Computed values

PET-OMAD-S (machine-learned potential) run on Ag1 Br4 Na3 in Pm-3m, no. 221 finished: cell volume per atom = 25 Å3/atom
DFT (PBEsol) run on BPS4 in I-4 finished: cell volume per atom = 19 Å3/atom; vs expt.: BPS4 (I222): volume = 22.15 Å³/atom (diffraction)
MACE-MPA-0 (machine-learned potential) run on C54 TiSi2 in Fddd, no. 70, -0.75% uniaxial strain along [010] finished: cell volume per atom = 14 Å3/atom; vs expt.: unstrained TiSi2 (Fddd): volume = 14.14 Å³/atom (diffraction)
DFT (LDA) run on NaAu2 in Fd-3m finished: cell volume per atom = 19 Å3/atom; vs expt.: volume = 20.16 Å³/atom (diffraction)